First-principles data

Calculations on CoFeY$_2$Si$_2$ in P$\bar{4}$m2 with DFT-r2SCAN yield a theoretical E$_{gap}$ of 0.00 eV.

Calculations on C3A in I4/mmm with DFT-HSE06 yield a theoretical E$_{gap}$ of 4.21 eV.

Calculations on manganic fluoride in P321 with r²SCAN+U yield a theoretical E$_{gap}$ of 0.87 eV.

With DFT-r2SCAN, we obtain for CaPbO3 in Pnma a theoretical E$_{gap}$ of 1.22 eV.

Calculations on Na3PTe4 in I-43m with DFT-HSE06 yield a theoretical E$_{gap}$ of 0.33 eV.

With DFT-HSE06, we obtain for nitrosyl fluoride in P2$_1$2$_1$2$_1$ a theoretical E$_{gap}$ of 4.91 eV.

Calculations on YTm$_2$Cs$_3$S$_6$ in C2/m with DFT-HSE06 (remark: 4f levels left out) yield a theoretical E$_{gap}$ of 3.02 eV.

Calculations on RhMgCuF$_6$ in P4$_2$nm with DFT-HSE06 yield a theoretical E$_{gap}$ of 1.35 eV.

Calculations on SrZn(SO4)2 in R-3 with DFT-r2SCAN yield a theoretical E$_{gap}$ of 6.09 eV.

As measured, Ta2Mn4O9 (P-3c1) has a band gap of 3.5 eV (powder, UV-vis diffuse reflectance). With DFT-HSE06, we obtain for Ta$_2$Mn$_4$O$_9$ in P$\bar{3}$c1 a theoretical E$_{gap}$ of 4.12 eV.

With DFT-HSE06, we obtain for TlPbMn2Cl8 in P-3 a theoretical E$_{gap}$ of 0.60 eV.

With r²SCAN+rVV10, we obtain for U$_3$PaK$_3$S$_8$ in R$\bar{3}$m a theoretical E$_{gap}$ of 0.00 eV.